Simulation summary

cubic Laves phase Al2Gd by r²SCAN+D4 => polycrystalline shear modulus G 70.4 GPa, isotropic Young's modulus 165 GPa, Poisson's ratio (polycrystalline average) 0.171, second-order elastic constant C11 182 GPa, second-order elastic constant C12 34.5 GPa, second-order elastic constant C13 34.5 GPa [measured: C11 = 161 GPa, C12 = 34.92 GPa (4 K, measured elastic constants)]
cubic BaTiO3 in Pm-3m by PBE0 => polycrystalline shear modulus G 122 GPa, isotropic Young's modulus 301 GPa, Poisson's ratio (polycrystalline average) 0.232, second-order elastic constant C11 322 GPa, second-order elastic constant C12 120 GPa, second-order elastic constant C13 120 GPa [measured: Young's modulus = 120 GPa (cubic, ceramic, above Tc), C11 = 214 GPa (cubic), C12 = 140 GPa (cubic); BaTiO3 (P4mm): shear modulus = 38 GPa (ceramic, 298 K, about 99% dense, ultrasonic), Poisson's ratio = 0.3 (ceramic, approximate value)]
cubic perovskite Cl3MnTl by r2SCAN meta-GGA => polycrystalline shear modulus G 19.3 GPa, isotropic Young's modulus 49.7 GPa, Poisson's ratio (polycrystalline average) 0.289, second-order elastic constant C11 67.6 GPa, second-order elastic constant C12 25.1 GPa, second-order elastic constant C13 25.1 GPa
CRe2 in P63/mmc by HSE06+D3 => polycrystalline shear modulus G 327 GPa, isotropic Young's modulus 798 GPa, Poisson's ratio (polycrystalline average) 0.221, second-order elastic constant C11 869 GPa, second-order elastic constant C12 261 GPa, second-order elastic constant C13 229 GPa
AsCr in Pnma by DFT (PBEsol) => polycrystalline shear modulus G 80.2 GPa, isotropic Young's modulus 193 GPa, Poisson's ratio (polycrystalline average) 0.203, second-order elastic constant C11 213 GPa, second-order elastic constant C12 83.8 GPa, second-order elastic constant C13 73.6 GPa
monoclinic O2Zr by revPBE+D3 => polycrystalline shear modulus G 87.3 GPa, isotropic Young's modulus 220 GPa, Poisson's ratio (polycrystalline average) 0.259, second-order elastic constant C11 280 GPa, second-order elastic constant C12 154 GPa, second-order elastic constant C13 64.0 GPa [measured: shear modulus = 97 GPa (baddeleyite), Young's modulus = 241 GPa (monoclinic), Poisson's ratio = 0.3 (monoclinic, ceramic)]
rock salt EuTe in Fm-3m by r2SCAN meta-GGA => polycrystalline shear modulus G 25.5 GPa, isotropic Young's modulus 62.1 GPa, Poisson's ratio (polycrystalline average) 0.217, second-order elastic constant C11 96.1 GPa, second-order elastic constant C12 6.8 GPa, second-order elastic constant C13 6.8 GPa [measured: C11 = 93.6 GPa (single crystal, 77.6 K, ultrasonic velocities), C12 = 6.7 GPa (single crystal, 77.6 K, ultrasonic velocities)]
hexagonal La2O3 by SCAN => polycrystalline shear modulus G 42.9 GPa, isotropic Young's modulus 115 GPa, Poisson's ratio (polycrystalline average) 0.344, second-order elastic constant C11 214 GPa, second-order elastic constant C12 126 GPa, second-order elastic constant C13 86.5 GPa